With DD-r2SCANH, we obtain for H3SBr (R3m) (-1.5% uniaxial strain along [1-100]) a theoretical band gap of 6.81 eV. Calculations on AsSeBr (P21/m) with CAM-B3LYP yield a theoretical band gap of 3.88 eV. Calculations on BaIr (R-3m) with DFT-HSE06 yield a theoretical band gap of 0.00 eV. Calculations on Ca2YS3 (P-3m1) (+1.5% uniaxial strain along [0001]) with DFT-r2SCAN yield a theoretical band gap of 0.00 eV. Calculations on Ba2Pt2SnSbGe4 (Amm2) with HSE12s+SOC yield a theoretical band gap of 0.00 eV. With DFT-HSE06, we obtain for Ac2YTl3Te6 (C2/m) a theoretical band gap of 1.62 eV. With DFT-HSE06, we obtain for Ra2SrSeS2 (C2/c) a theoretical band gap of 3.15 eV. With r2SCAN+rVV10, we obtain for Ba2GeO4 (Pnma) a theoretical band gap of 5.03 eV. Calculations on Ni4Al3Ge (Im-3m) with DFT-HSE06 yield a theoretical band gap of 0.00 eV. With vdW-DF2, we obtain for HfMo2O8 (P-3m1) (-2.4% biaxial strain in the (0001) plane) a theoretical band gap of 3.10 eV. With DFT (LDA), we obtain for ferroelectric LiTaO3 a theoretical band gap of 3.81 eV. In experiments on it, the band gap is 4.8 eV. Calculations on Sn2P2Te5 (P-3m1) with BEEF-vdW yield a theoretical band gap of 0.19 eV. With DFT-HSE06, we obtain for InAl2BSb4 (P3m1) a theoretical band gap of 0.00 eV. Calculations on MgCd3Zn3S7 (R3m) with DFT-HSE06 yield a theoretical band gap of 2.59 eV. With DFT-r2SCAN, we obtain for ordered HgGeP1.5Sb0.5 (C2) (on the lattice of Hg2Ge2P3As) (remark: doubtful: the gap is so narrow that the bands may be crossed or inverted) a theoretical band gap of 0.14 eV. With vdW-DF-cx, we obtain for ordered RhCd0.5Hg1.5 (Cmmm) (+1.5% uniaxial strain along [010]) a theoretical band gap of 0.00 eV. With DFT-HSE06, we obtain for PbHfSe3 (P-1) a theoretical band gap of 0.97 eV. Calculations on Zr2Ir (I4/mcm) with DFT-HSE06 yield a theoretical band gap of 0.00 eV. As measured, it has a band gap of 0 eV (a metal, no gap). Calculations on Ta2ZrWC3 (R3m) (on the lattice of Ta2NbWC3) with DFT-HSE06 yield a theoretical band gap of 0.00 eV. With RS-DDH+SOC, we obtain for Mg5SSeTe3 (R3m) (-1.6% uniaxial strain along [0001]) a theoretical band gap of 2.79 eV. With DFT-HSE06, we obtain for LuPtP (P-6m2) a theoretical band gap of 0.00 eV. Calculations on bulk Janus 3R-MoSSe with PBE0 yield a theoretical band gap of 2.02 eV. Experiment gives MoSSe (P3m1) a band gap of 1.96 eV (film, 1 layer, 13 K, scanning tunnelling spectroscopy). With DFT-r2SCAN, we obtain for PdSi2 (I4/mcm) a theoretical band gap of 0.00 eV. With DFT-HSE06, we obtain for HfGe5N8 (I-4) a theoretical band gap of 2.89 eV. Calculations on GaTaO4 (F-43m) with DFT-HSE06 yield a theoretical band gap of 6.39 eV. In experiments on GaTaO4 (P2/c), the band gap is 4.61 eV (powder, diffuse reflectance). Calculations on Cd4S3Se (I4/mmm) (-2% uniaxial strain along [100]) with HISS yield a theoretical band gap of 1.16 eV. Calculations on rock-salt InN (Fm-3m) (-0.8% biaxial strain in the (110) plane) with DFT (LDA) yield a theoretical band gap of 0.33 eV. Experiment gives unstrained InN (P63mc) a band gap of 0.7 eV (300 K, direct). Calculations on Zr2N2O (I4/mmm) with MN15 yield a theoretical band gap of 4.35 eV. Calculations on ordered SrSe0.5Te0.5 (R-3m) with r2SCANh yield a theoretical band gap of 2.60 eV. Calculations on AuAlS2 (P63/mmc) with DFT-HSE06 yield a theoretical band gap of 2.44 eV. Calculations on Sr2LuPO6 (Fm-3m) (started as C2/m) with DD-RSH-CAM yield a theoretical band gap of 8.33 eV. With HISS, we obtain for ordered Sn0.25Si0.25Ge0.5 (Pmm2) a theoretical band gap of 0.42 eV.